Measurements on unstrained Mo2GaC (P63/mmc) find a = 3.01, c = 13.18 Å (powder) and a density of 8.79 g/cm³ (theoretical density from lattice parameters). Calculations on Mo₂GaC MAX phase (space group P6₃/mmc) (-1.2% (0001) biaxial strain) with r2SCAN meta-GGA yield an a of 3.024 angstrom, a c lattice constant of 13.26 angstrom, a calculated density of 8.653 g/cm^3, a ⟨dNN⟩ of 2.273 angstrom, a min. Mo–1NN distance of 2.113 angstrom and a maximum first-shell bond length around molybdenum of 2.113 angstrom.
With GGA-PBE, we obtain for Hf3 N8 Ti5 (space group Pmmm) (+0.8% strain applied along the [100] axis) an a of 4.414 angstrom, a cell length b of 4.381 angstrom, a c lattice constant of 8.757 angstrom, a calculated density of 8.696 g/cm^3, a ⟨dNN⟩ of 2.155 angstrom and a min. Hf–1NN distance of 2.156 angstrom.
Measurements on unstrained Hf1 O4 Ti1 (Pbcn) find a density of 7.21 g/cm³. Calculations on Hf1 O4 Ti1 (space group P4̄2₁m) (+1.2% (001) biaxial strain) with GGA-PBEsol yield an a of 4.768 angstrom, a c lattice constant of 6.115 angstrom, a calculated density of 6.938 g/cm^3, a ⟨dNN⟩ of 1.969 angstrom, a min. O–1NN distance of 1.931 angstrom and a maximum first-shell bond length around oxygen of 2.084 angstrom.
Calculations on Cd1 S1 Sn1 Te1 (space group Pmn2₁) with rev-vdW-DF2 yield an a of 4.279 angstrom, a cell length b of 11.89 angstrom, a c lattice constant of 4.830 angstrom, a calculated density of 5.280 g/cm^3 and a ⟨dNN⟩ of 2.722 angstrom.
With r2SCAN meta-GGA, we obtain for ZrVN2 (space group R-3m) (at 4 GPa) an a of 3.105 angstrom, a c lattice constant of 14.70 angstrom, a calculated density of 6.907 g/cm^3, a ⟨dNN⟩ of 2.148 angstrom, a min. V–1NN distance of 2.124 angstrom and a maximum first-shell bond length around vanadium of 2.124 angstrom.
With rev-vdW-DF2, we obtain for Ge2SbGaTe5 (space group P3m1) (-4.5% biaxial strain in the (0001) plane) an a of 4.006 angstrom, a c lattice constant of 17.55 angstrom, a calculated density of 6.639 g/cm^3, a ⟨dNN⟩ of 2.878 angstrom, a min. Te–1NN distance of 2.723 angstrom and a maximum first-shell bond length around tellurium of 3.148 angstrom.
Calculations on La2 Ni1 O6 Si1 (space group P4/mmm) (pressure: 3 GPa) with GGA-PBEsol (remark: not the ground state) yield an a of 3.720 angstrom, a c lattice constant of 7.664 angstrom, a calculated density of 7.210 g/cm^3, a ⟨dNN⟩ of 1.961 angstrom, a min. Ni–1NN distance of 1.860 angstrom and a maximum first-shell bond length around nickel of 1.860 angstrom.
Calculations on MnFeCo3Ni3 (space group P4mm) with GGA-PBEsol yield an a of 3.483 angstrom, a c lattice constant of 6.959 angstrom, a calculated density of 9.118 g/cm^3 and a ⟨dNN⟩ of 2.446 angstrom.
With GGA-PBE, we obtain for La2ScAl3O9 (space group Cmmm) (at 2 GPa) an a of 5.318 angstrom, a cell length b of 15.88 angstrom, a c lattice constant of 3.757 angstrom, a calculated density of 5.732 g/cm^3, a ⟨dNN⟩ of 2.013 angstrom and a min. Sc–1NN distance of 2.522 angstrom.
Calculations on Se1 Te3 W1 Zr1 (space group P3m1) (-2.25% strain applied along the [11̄00] axis) with rev-vdW-DF2 yield an a of 3.602 angstrom, a c lattice constant of 13.85 angstrom, a calculated density of 7.747 g/cm^3, a ⟨dNN⟩ of 2.739 angstrom, a min. Te–1NN distance of 2.741 angstrom and a maximum first-shell bond length around tellurium of 2.943 angstrom.
Calculations on a two-dimensional (2D) nanosheet of S2 Sn1 with GGA-PBEsol yield an a of 3.644 angstrom, a ⟨dNN⟩ of 2.569 angstrom and a z_max − z_min of the atomic positions of 2.950 angstrom.
Calculations on O8 Ti1 V2 W1 (space group P2/m) (pressure: 8 GPa) with GGA-PBE yield an a of 4.636 angstrom, a cell length b of 2.873 angstrom, a c lattice constant of 9.269 angstrom, a calculated density of 6.210 g/cm^3, a ⟨dNN⟩ of 1.919 angstrom and a min. V–1NN distance of 1.891 angstrom.
Measurements on HfO2 (phase not stated) find a density of 10.108 g/cm³ (X-ray diffraction). With GGA-PBEsol, we obtain for anatase HfO₂ (space group I4₁/amd) an a of 3.973 angstrom, a c lattice constant of 10.46 angstrom, a calculated density of 8.467 g/cm^3, a ⟨dNN⟩ of 2.048 angstrom, a min. O–1NN distance of 2.048 angstrom and a maximum first-shell bond length around oxygen of 2.117 angstrom.
Experiment gives unstrained Ti3Si0.5Al0.5C2 (alloy, P63/mmc) a density of 4.35 g/cm³ (polycrystal, 298 K). Calculations on Al1 C4 Si1 Ti6 (space group P6̄m2) (-1.5% (0001) biaxial strain) with GGA-PBEsol yield an a of 3.003 angstrom, a c lattice constant of 18.17 angstrom, a calculated density of 4.567 g/cm^3, a ⟨dNN⟩ of 2.189 angstrom, a min. Al–1NN distance of 2.863 angstrom and a maximum first-shell bond length around aluminum of 3.003 angstrom.
Calculations on Mo1 S2 Te2 W1 (space group P3m1) with PBE+D3(BJ) yield an a of 3.313 angstrom, a c lattice constant of 25.83 angstrom, a calculated density of 8.105 g/cm^3, a ⟨dNN⟩ of 2.543 angstrom, a min. S–1NN distance of 2.417 angstrom and a maximum first-shell bond length around sulfur of 2.443 angstrom.
With r2SCAN meta-GGA, we obtain for C4 Nb3 Ta2 Ti3 (space group P3m1) (+2.4% (0001) biaxial strain) an a of 3.168 angstrom, a c lattice constant of 19.54 angstrom, a calculated density of 8.138 g/cm^3, a ⟨dNN⟩ of 2.189 angstrom, a min. Ta–1NN distance of 2.194 angstrom and a maximum first-shell bond length around tantalum of 2.200 angstrom.
In the lab, LiH (Fm-3m) shows a = 4.085 Å (rock salt, X-ray diffraction) and a density of 0.78 g/cm³ (cubic, 298 K). With GGA-PBE, we obtain for B1 LiH an a of 3.998 angstrom, a calculated density of 0.826 g/cm^3 and a ⟨dNN⟩ of 1.999 angstrom.
With GGA-PBEsol, we obtain for IrPtNi6Si8 (space group Pm) (+1.2% biaxial strain in the (001) plane) an a of 5.260 angstrom, a cell length b of 3.430 angstrom, a c lattice constant of 11.27 angstrom, a calculated density of 7.877 g/cm^3, a ⟨dNN⟩ of 2.301 angstrom and a min. Pt–1NN distance of 2.369 angstrom.
With r²SCAN+D3(BJ), we obtain for Ga1 In3 Se2 Te2 (space group P3m1) an a of 4.107 angstrom, a c lattice constant of 34.38 angstrom, a calculated density of 5.470 g/cm^3, a ⟨dNN⟩ of 2.677 angstrom, a min. In–1NN distance of 2.602 angstrom and a maximum first-shell bond length around indium of 2.801 angstrom.
With GGA-PBE, we obtain for Hf1 N4 Ta1 Ti2 (space group P3m1) an a of 3.012 angstrom, a c lattice constant of 21.32 angstrom, a calculated density of 10.13 g/cm^3 and a ⟨dNN⟩ of 2.176 angstrom.
In experiments on unstrained Fe1 Pt3 (isoferroplatinum, Pm-3m), the density is 18.41 g/cm³ (calculated from X-ray cell). With GGA-PBE, we obtain for Fe1 Pt3 (space group P4/mmm) (+1.2% (001) biaxial strain) an a of 3.965 angstrom, a c lattice constant of 3.820 angstrom, a calculated density of 17.73 g/cm^3, a ⟨dNN⟩ of 2.753 angstrom, a min. Pt–1NN distance of 2.753 angstrom and a maximum first-shell bond length around platinum of 2.804 angstrom.
When HoCoO3 (Pnma) is measured, a = 5.416, b = 7.375, c = 5.144 Å (diffraction, on the paper's own axes). Calculations on perovskite HoCoO₃ with PBE+U yield an a of 5.465 angstrom, a cell length b of 7.385 angstrom and a c lattice constant of 5.142 angstrom.
With GGA-PBE, we obtain for Co2 Cr1 Fe3 O8 (space group R3̄m) (+0.75% (0001) biaxial strain) an a of 5.893 angstrom, a c lattice constant of 14.61 angstrom, a calculated density of 5.279 g/cm^3, a ⟨dNN⟩ of 1.940 angstrom, a min. Fe–1NN distance of 2.031 angstrom and a maximum first-shell bond length around iron of 2.058 angstrom.
Calculations on Hf1 O8 Si2 Sn1 (space group I4̄m2) with GGA-PBE yield an a of 6.626 angstrom, a c lattice constant of 6.066 angstrom, a calculated density of 6.002 g/cm^3, a ⟨dNN⟩ of 1.731 angstrom, a min. Sn–1NN distance of 2.134 angstrom and a maximum first-shell bond length around tin of 2.289 angstrom.
With r2SCAN meta-GGA, we obtain for Ga5 P1 Sb4 (space group P4/mmm) an a of 3.627 angstrom, a c lattice constant of 16.51 angstrom, a calculated density of 6.627 g/cm^3, a ⟨dNN⟩ of 2.941 angstrom, a min. Sb–1NN distance of 2.982 angstrom and a maximum first-shell bond length around antimony of 3.627 angstrom.
With PBE+D3(BJ), we obtain for SbSeS (space group C2/m) an a of 15.82 angstrom, a cell length b of 3.978 angstrom, a c lattice constant of 11.35 angstrom, a calculated density of 5.341 g/cm^3, a ⟨dNN⟩ of 2.460 angstrom and a conventional unit cell angle β of 125.8 °.
Calculations on Br3 Cl3 Ru2 (space group Amm2) with rVV10 yield an a of 5.811 angstrom, a cell length b of 10.81 angstrom, a c lattice constant of 6.260 angstrom, a calculated density of 4.628 g/cm^3, a ⟨dNN⟩ of 2.452 angstrom and a min. Ru–1NN distance of 2.409 angstrom.
Calculations on Co1 O1 Pd1 Se1 (space group R3m) (+0.75% strain applied along the [0001] axis) with GGA-PBEsol yield an a of 3.091 angstrom, a c lattice constant of 19.92 angstrom, a calculated density of 7.871 g/cm^3, a ⟨dNN⟩ of 2.056 angstrom, a min. Co–1NN distance of 2.014 angstrom and a maximum first-shell bond length around cobalt of 2.243 angstrom.
Calculations on Ba1 Mn1 O5 Y2 (space group Immm) (+1.6% strain applied along the [100] axis) with GGA-PBEsol yield an a of 3.817 angstrom, a cell length b of 5.732 angstrom, a c lattice constant of 11.35 angstrom, a calculated density of 6.019 g/cm^3, a ⟨dNN⟩ of 2.206 angstrom and a min. Y–1NN distance of 2.211 angstrom.
With GGA-PBEsol, we obtain for Ge1 Pd4 Si3 (space group Pm) (+2.4% (001) biaxial strain) an a of 5.779 angstrom, a cell length b of 3.520 angstrom, a c lattice constant of 5.991 angstrom, a calculated density of 7.939 g/cm^3, a ⟨dNN⟩ of 2.458 angstrom and a min. Ge–1NN distance of 2.516 angstrom.
With GGA-PBEsol, we obtain for Mg1 O2 Zn1 (space group P3m1) (pressure: 10 GPa) an a of 3.209 angstrom, a c lattice constant of 14.89 angstrom, a calculated density of 4.565 g/cm^3, a ⟨dNN⟩ of 1.928 angstrom and a mean bond length between the Mg site and its 4 nearest neighbours of 1.928 angstrom.
Calculations on AuCu3-type MgPd₃ with r2SCAN meta-GGA yield an a of 3.933 angstrom, a calculated density of 9.380 g/cm^3 and a ⟨dNN⟩ of 2.781 angstrom.